Calculated properties

Q: What does DFT-r2SCAN give for β-cristobalite SiO2 (space group I-42d)?
A: The average volume per atom is 15.0 Å³/atom.
Measurements on SiO2 (P3221) find a volume of 12.56 Å³/atom (diffraction).

Q: What does DFT-PBEsol give for Hf2TaZr (space group Fm-3m)?
A: The average volume per atom is 20.3 Å³/atom.

Task: estimate the DFT (LDA) result for GaAl3Cd4As4O4 (space group P1).
Answer: average volume per atom 18.3 Å³/atom

Q: What does DFT-PBEsol give for Hf3Fe2Ni (space group P4/mmm) (+1% uniaxial strain along [100])?
A: The average volume per atom is 15.1 Å³/atom.

Q: What does DFT-PBEsol give for kesterite SnZnCu2Se4 (uniaxial strain ∥ [001]: -1%)?
A: The average volume per atom is 22.6 Å³/atom.
In experiments on unstrained SnZnCu2Se4 (I-42m), the volume is 22.93 Å³/atom (diffraction).

Q: What does optPBE-vdW give for InCaSCl (space group R3m)?
A: The average volume per atom is 28.9 Å³/atom.

Q: What does DFT-PBEsol give for La6AsP3Se2 (space group C2)?
A: The average volume per atom is 27.2 Å³/atom.

Q: What does DFT (LDA) give for RbKZn2Sb2 (space group P-3m1)?
A: The average volume per atom is 30.2 Å³/atom.

Q: What does DFT-PBEsol give for NiYAs (space group P63/mmc)?
A: The average volume per atom is 17.7 Å³/atom.

Task: estimate the DFT (LDA) result for Ba2SrZn2 (space group P-3m1).
Answer: average volume per atom 30.7 Å³/atom

Q: What does optB88-vdW give for PdIrSc2 (space group P4/mmm)?
A: The average volume per atom is 17.3 Å³/atom.

Q: What does r²SCAN+rVV10 give for Pd2ZrHf3 (space group P4mm)?
A: The average volume per atom is 19.2 Å³/atom.

Task: estimate the DFT-r2SCAN result for WGe2 (space group P6222).
Answer: average volume per atom 15.1 Å³/atom

Task: estimate the DFT-PBEsol result for LaPtGe3 (space group I4mm) (-1.5% uniaxial strain along [001]).
Answer: average volume per atom 19.7 Å³/atom

Task: estimate the DFT (LDA) result for NbO-type WN (-1% (001) biaxial strain).
Answer: average volume per atom 11.1 Å³/atom
As measured, unstrained WN (P-6m2) has a volume of 10.23 Å³/atom (diffraction).

Task: estimate the WC result for β-GaN (uniaxial strain ∥ [111]: +2.25%).
Answer: average volume per atom 11.6 Å³/atom
As measured, unstrained GaN (P63mc) has a volume of 11.52 Å³/atom (diffraction).

Q: What does vdW-DF-C09 give for CdMgRb2F6 (space group Fm-3m) (+0.75% (001) biaxial strain)?
A: The average volume per atom is 15.4 Å³/atom.

Q: What does B3LYP+SOC give for HgMgTe2 (space group P-4m2)?
A: The average volume per atom is 36.0 Å³/atom.

Q: What does DFT (LDA) give for AlAgMg2Se4 (space group I-42m) (+1.6% (001) biaxial strain)?
A: The average volume per atom is 24.5 Å³/atom.

Task: estimate the r²SCAN+D4 result for Ga2In2SbAs3 (space group R3m).
Answer: average volume per atom 26.8 Å³/atom

Q: What does r²SCAN+SOC give for In2AuSrGe (space group I4mm) (uniaxial strain ∥ [110]: -0.5%)?
A: The average volume per atom is 24.4 Å³/atom.

Q: What does optB86b-vdW give for TaN (space group P-62m) (at 8 GPa)?
A: The average volume per atom is 11.2 Å³/atom.
Experiment gives TaN (P-62m) at ambient pressure a volume of 11.34 Å³/atom (diffraction).

Q: What does DFT (LDA) give for InGa2B2As5 (space group R3m) (at 1.5 GPa)?
A: The average volume per atom is 19.4 Å³/atom.

Task: estimate the DFT-PBEsol result for Rb2GeF4Br2 (space group I4/mmm).
Answer: average volume per atom 24.9 Å³/atom

Task: estimate the PET-OMAD-S+D3(BJ) (machine-learned potential) result for Ca3S2Te (space group P-3m1).
Answer: average volume per atom 23.9 Å³/atom

Q: What does DFT-r2SCAN give for Al2CuKSe4 (space group I-4)?
A: The average volume per atom is 25.1 Å³/atom.

Q: What does HSE12s give for AgCoTi (space group I4mm)?
A: The average volume per atom is 14.4 Å³/atom.

Q: What does rVV10 give for PSeCl (space group P3m1)?
A: The average volume per atom is 22.7 Å³/atom.

Task: estimate the PET-OMat-S (machine-learned potential) result for Pd2B (space group Pnnm) (uniaxial strain ∥ [001]: +1%).
Answer: average volume per atom 13.0 Å³/atom
As measured, unstrained Pd2B (Pnnm) has a volume of 12.47 Å³/atom (diffraction).

Task: estimate the DFT-r2SCAN result for In7P2AsSb4 (space group R3m).
Answer: average volume per atom 31.5 Å³/atom

Task: estimate the PET-OMat-S (machine-learned potential) result for GaCuIr2 (space group Fm-3m).
Answer: average volume per atom 13.7 Å³/atom

Q: What does DFT (LDA) give for In2B4As3Bi3 (space group P3m1)?
A: The average volume per atom is 21.3 Å³/atom.